{"formula": "M'-type YTaO4", "case": "started as Pc", "experiment": "volume 12.25 Å³/atom (diffraction)", "xc": "SevenNet-l3i5+D3(BJ) (machine-learned potential)", "atomic volume [Å³ per atom]": 12.4}
{"formula": "ordered ZnS0.5Se0.5", "sg": "P3m1", "xc": "PBE+D3", "atomic volume [Å³ per atom]": 21.2}
{"formula": "beta-tin-type InSb", "sg": "I-4m2", "case": "-0.8% biaxial strain in the (001) plane", "experiment": "unstrained InSb (F-43m): volume 33.98 Å³/atom (diffraction)", "xc": "PET-MAD-S 1.6 (machine-learned potential)", "atomic volume [Å³ per atom]": 27.3}
{"formula": "TaMoC2", "sg": "P4/mmm", "xc": "optB86b-vdW", "atomic volume [Å³ per atom]": 10.7}
{"formula": "Sc2BC2", "sg": "I4/mmm", "xc": "PBE", "atomic volume [Å³ per atom]": 11.9}
{"formula": "CrW3CN3", "sg": "P3m1", "xc": "PET-OMat-S (machine-learned potential)", "atomic volume [Å³ per atom]": 9.9}
{"formula": "ordered Zr0.2Ti0.8N", "sg": "I4/m", "case": "-1% biaxial strain in the (001) plane", "xc": "MACE-MPA-0 (machine-learned potential)", "atomic volume [Å³ per atom]": 10.0}
{"formula": "TiCrC2", "sg": "P4/mmm", "xc": "LDA", "remark": "doubtful", "atomic volume [Å³ per atom]": 8.8}